When Zn3BeSeTe3 in Cm, no. 8 is calculated with HSE06 hybrid DFT, the computed widest band gap in the vicinity of the Fermi level is 1.978 eV and the computed ε(lowest unoccupied) − ε(highest occupied) is 1.978 eV. We ran HSE06 hybrid DFT on F_i^{0} in wurtzite-stannite MnCu2GeSe4 (32-atom host supercell) and found that its computed widest band gap in the vicinity of the Fermi level is 1.019 eV, its computed ε(lowest unoccupied) − ε(highest occupied) is 0.000 eV, its total spin moment ms of the cell is 19 μB and its maximum site-projected spin moment is 4.458 μB. In experiments on undoped MnCu2GeSe4 (Pmn21), the band gap is 1.48 eV. When As_O (4-fold site) in M-fergusonite NbLuO4 (site fraction 1/16) is calculated with HISS, the computed widest band gap in the vicinity of the Fermi level is 2.134 eV, the computed ε(lowest unoccupied) − ε(highest occupied) is 2.134 eV, the total spin moment ms of the cell is 1 μB and the maximum site-projected spin moment is 0.429 μB. We ran HSE06 hybrid DFT on Pd_Al in chalcopyrite AlCuTe2 (site fraction 1/8) and found that its computed widest band gap in the vicinity of the Fermi level is 1.507 eV and its computed ε(lowest unoccupied) − ε(highest occupied) is 0.000 eV. Experiment gives undoped AlCuTe2 (chalcopyrite, I-42d) a band gap of 2.06 eV (300 K). When Al6Ge5 in R-3c, no. 167 is calculated with SOGGA11, the computed widest band gap in the vicinity of the Fermi level is 0.501 eV and the computed ε(lowest unoccupied) − ε(highest occupied) is 0.501 eV. We ran HSE06 hybrid DFT on a neutral H interstitial in Sr2PtH6 in Cmce (36-atom cell) (remark: doubtful) and found that its computed widest band gap in the vicinity of the Fermi level is 0.830 eV, its total spin moment ms of the cell is 0.000 μB and its maximum site-projected spin moment is 0.000 μB. We ran optB88-vdW on In2Li2STe3 in C2, no. 5 and found that its computed widest band gap in the vicinity of the Fermi level is 1.371 eV and its computed ε(lowest unoccupied) − ε(highest occupied) is 1.371 eV. When Bi2Sb2SeTe5 in Cm, no. 8 is calculated with r²SCAN+D4, the computed widest band gap in the vicinity of the Fermi level is 0.504 eV and the computed ε(lowest unoccupied) − ε(highest occupied) is 0.504 eV. When Zn2MgO3 in Amm2, no. 38 is calculated with HSE06 hybrid DFT, the computed widest band gap in the vicinity of the Fermi level is 2.930 eV and the computed ε(lowest unoccupied) − ε(highest occupied) is 2.930 eV. In experiments on Zn2MgO3 (alloy, P63mc), the band gap is 3.99 eV (film, optical transmission). When V_Rb^{0} in CdSrRb2As2 in P-4m2, no. 115 (24-atom host supercell) is calculated with HSE06 hybrid DFT, the computed widest band gap in the vicinity of the Fermi level is 0.801 eV, the computed ε(lowest unoccupied) − ε(highest occupied) is 0.043 eV, the total spin moment ms of the cell is 1 μB and the maximum site-projected spin moment is 0.202 μB. When ZnCdS2 in Cm, no. 8 is calculated with HSE06 hybrid DFT, the computed widest band gap in the vicinity of the Fermi level is 2.546 eV and the computed ε(lowest unoccupied) − ε(highest occupied) is 2.546 eV. We ran HSE06 hybrid DFT on In substituting for Cd in chalcopyrite CdGeAs2 in I-42d (1 in 10) and found that its computed widest band gap in the vicinity of the Fermi level is 0.273 eV and its computed ε(lowest unoccupied) − ε(highest occupied) is 0.000 eV. Experiment gives undoped CdGeAs2 (I-42d) a band gap of 0.53 eV. We ran HSE06 hybrid DFT on a neutral F vacancy in FrRuF6 in R-3m (24-atom cell) and found that its computed widest band gap in the vicinity of the Fermi level is 1.645 eV, its computed ε(lowest unoccupied) − ε(highest occupied) is 1.645 eV, its total spin moment ms of the cell is 8 μB and its maximum site-projected spin moment is 1.897 μB. We ran HSE06 hybrid DFT on zinc-blende GaP in F-43m and found that its computed widest band gap in the vicinity of the Fermi level is 2.269 eV and its computed ε(lowest unoccupied) − ε(highest occupied) is 2.269 eV. Experimentally, it has a band gap of 2.2 eV. When Ti_Cu (site 1 of 2) in enargite-type Cu3PSe4 (site fraction 1/12) is calculated with HSE06 hybrid DFT, the computed widest band gap in the vicinity of the Fermi level is 0.362 eV and the computed ε(lowest unoccupied) − ε(highest occupied) is 0.000 eV. Measurements on undoped Cu3PSe4 (Pmn21) find a band gap of 1.35 eV (optical band gap). When S_O in alpha-AlAgO2 (site fraction 1/26) is calculated with HSE06 hybrid DFT, the computed widest band gap in the vicinity of the Fermi level is 2.647 eV and the computed ε(lowest unoccupied) − ε(highest occupied) is 2.647 eV. As measured, undoped AlAgO2 (R-3m) has an optical gap of 3.6 eV (powder, diffuse reflectance).